First-principles data

r²SCAN predicts that AgHfO(AsO₄) (C2/c) has an energy above hull of 22 meV/atom, a cohesive energy of 5.34 eV/atom, a density of 6.63 g/cm³ and a formation energy with spin-orbit coupling of -2.052 eV/atom.
r²SCAN predicts that spinel Lu₂CdS₄ has a vibrational free energy (50 K) of 33 meV/atom, a vibrational free energy (100 K) of 29 meV/atom, a vibrational free energy (200 K) of 10 meV/atom, a vibrational free energy (298 K) of -20 meV/atom, a vibrational free energy (600 K) of -153 meV/atom and a vibrational free energy (1000 K) of -389 meV/atom.
r²SCAN predicts that Sc6MoO12 (R-3) (at 600 K) has a lattice thermal conductivity of 3.0 W/(m K), an isotopically pure lattice thermal conductivity of 3.0 W/(m K), a lattice thermal conductivity in 100 nm grains of 2.7 W/(m K), a lattice thermal diffusivity of 0.88 mm²/s, an isochoric heat capacity of 3.39 MJ/(m³ K) and a heat capacity weighted anharmonic linewidth percent of frequency of 7.6.
r²SCAN predicts that Pr₃Si₆N₁₁ (P4bm) (remark: signs depend on the cell's orientation) has a piezoelectric strain coefficient (d15) of -5.4 pC/N, a piezoelectric strain coefficient (d31) of 0.0 pC/N and a piezoelectric strain coefficient (d33) of -5.2 pC/N.
r²SCAN gives Ca₂ScGaS₅ (Cmc2₁) a static dielectric constant of 16.
r²SCAN predicts that Ag₃VSe₃S (R3m) (remark: signs depend on the cell's orientation) has a second-harmonic coefficient (d33) of -11.1 pm/V, a second-harmonic coefficient (d31) of -6.55 pm/V and a second-harmonic coefficient (d22) of -0.88 pm/V.
As measured, KGe3TaO9 (P-6c2) has a highest zone-centre phonon of 976 cm⁻¹ (powder, Raman). r²SCAN gives KGe₃TaO₉ (P6̄c2) (remark: without LO-TO splitting) a highest zone-center phonon of 987 cm-1.
r²SCAN gives MoTeO₆ (R3̄) a rms displacement at 298 K (Mo, c) of 0.053 Å, a rms displacement at 298 K (Mo, perpendicular to c) of 0.055 Å, a rms displacement at 298 K (Te, c) of 0.053 Å, a rms displacement at 298 K (Te, perpendicular to c) of 0.054 Å, a rms displacement at 298 K (O, c) of 0.078 Å and a rms displacement at 298 K (O, perpendicular to c) of 0.077 Å.
HSE06 + spin-orbit coupling gives free holes in lacroixite (NaAl(PO₄)F) a Seebeck coefficient at 900 K (doping 1e+18 per cm³) of 808 μV/K, a Seebeck coefficient at 900 K (doping 1e+19 per cm³) of 610 μV/K, a Seebeck coefficient at 900 K (doping 1e+20 per cm³) of 412 μV/K and a Seebeck coefficient at 900 K (doping 1e+21 per cm³) of 217 μV/K.
r²SCAN predicts that LaAlTeO6 (P-31c) (at 600 K) has a frequency below which heat is carried in 100 nm grains (50%) of 81 cm-1 and a frequency below which heat is carried in 100 nm grains (90%) of 301 cm-1.
r²SCAN and HSE06 predicts that Ba₂CuHgO₄ (P4/mmm) has a strongest infrared line of 547 cm-1, a strongest infrared line's intensity of 1051 km/mol, a total infrared intensity of 4120 km/mol and a highest polar longitudinal frequency of 668 cm-1.
r²SCAN+rVV10 predicts that CsTbS₂ (R3̄m) has an isochoric specific heat at 298 K of 0.265 J/(g K).
HSE06 + spin-orbit coupling predicts that n-type conduction in La₂MgPdO₆ (P2₁/c) has a Seebeck coefficient at 900 K (doping 1e+18 per cm³) of -772 μV/K, a Seebeck coefficient at 900 K (doping 1e+19 per cm³) of -574 μV/K, a Seebeck coefficient at 900 K (doping 1e+20 per cm³) of -376 μV/K and a Seebeck coefficient at 900 K (doping 1e+21 per cm³) of -183 μV/K.
PBEsol on HSE06 bands predicts that electrons in zinc-blende GaAs (F-43m) has a drift mobility at 300 K of 13000 cm²/(V s), a weighted mobility at 300 K of 210 cm²/(V s), a diffusion coefficient at 300 K of 340 cm²/s, a momentum relaxation time at 300 K of 520 fs, an acoustic branches share of resistance to nearest 5 percent of 15 and a conductivity mass at 300 K of 0.069 m_e.
r²SCAN+U predicts that MnIn(BO₃)₂ (P1̄) has a rms displacement along one axis at 298 K (Mn) of 0.062 Å, a rms displacement along one axis at 298 K (In) of 0.064 Å, a rms displacement along one axis at 298 K (B) of 0.068 Å and a rms displacement along one axis at 298 K (O) of 0.076 Å.
r²SCAN+rVV10 gives Sr₂ZnAs₂ (Cmc2₁) (temperature: 300 K) a lattice thermal conductivity of 1.5 W/(m K), an isotopically pure lattice thermal conductivity of 1.5 W/(m K), a lattice thermal conductivity in 100 nm grains of 1.2 W/(m K), a lattice thermal diffusivity of 1.0 mm²/s, an isochoric heat capacity of 1.49 MJ/(m³ K) and a heat capacity weighted anharmonic linewidth percent of frequency of 3.0.
r²SCAN+U gives Rb₂NaCrF₆ (Fm3̄m) a nearest neighbours (Cr–F) of 1.92 Å, a nearest neighbours (Na–F) of 2.28 Å and a nearest neighbours (Rb–F) of 2.97 Å.
r²SCAN predicts that HgCd3O4 (Pmn21) (at 300 K) has a lattice thermal conductivity within one 100 nm grain (a) of 1.5 W/(m K), a lattice thermal conductivity within one 100 nm grain (b) of 1.4 W/(m K) and a lattice thermal conductivity within one 100 nm grain (c) of 2.1 W/(m K).
r²SCAN + spin-orbit coupling gives n-type conduction in BiP₅ (P2₁/m) (remark: The undoped crystal's own electrons and holes change the coefficient by 10 μV/K or more up to 10²⁰ per cm³ at 300 K, up to 10²⁰ at 600 K and up to 10²¹ at 900 K, and the second set's often at heavier doping and lower temperature too. Those values hang on the overlap, and on giving electrons and holes the same relaxation time. r2SCAN can close a real gap. HSE06 gives these bands no gap) a highest power factor over relaxation time (300 K) of 3.9 ×10¹⁰ W/(m K² s), a highest power factor over relaxation time (600 K) of 13 ×10¹⁰ W/(m K² s) and a highest power factor over relaxation time (900 K) of 19 ×10¹⁰ W/(m K² s).
When SiC (3-layer polytype, F-43m) is measured, the Debye temperature is 1110 K (calorimetric, T→0 limit from published cryogenic heat capacities). When SiC (β, F-43m) is measured, the zone-centre LO phonon is 120.5 meV (300 K). r²SCAN predicts that 14H-SiC has a highest phonon frequency of 978 cm-1, a highest longitudinal phonon frequency at gamma of 978 cm-1, a mean phonon frequency of 602 cm-1, a Debye temperature of the mean phonon frequency of 1156 K, a widest phonon gap of 110 cm-1 and a zero point energy of 112.0 meV/atom.
HSE06 gives BaWF6 (C2/m) an electronic permittivity of 2.40, a refractive index of 1.55, a birefringence of 0.045, a reflectance below the gap of 0.046 and an electronic polarisability of 9.16 Å³ per formula unit.
r²SCAN and PBEsol+U predicts that MgScCrS₄ (Imma) has an electronic permittivity of 7.29, an ionic permittivity of 5.53, a refractive index of 2.70, a birefringence of 0.095, a reflectance below the gap of 0.211 and an electronic polarisability of 22.9 Å³ per formula unit.
r²SCAN+rVV10 gives Cs₂Zn₃S₄ (Ibam) a rms displacement along one axis at 0 K (Cs) of 0.047 Å, a rms displacement along one axis at 0 K (Zn) of 0.048 Å and a rms displacement along one axis at 0 K (S) of 0.054 Å.
r²SCAN gives SrTi₄(PO₄)₆ (R3̄) a strongest infrared line of 970 cm-1, a strongest infrared line's intensity of 10332 km/mol, a total infrared intensity of 55022 km/mol and a highest polar longitudinal frequency of 1236 cm-1.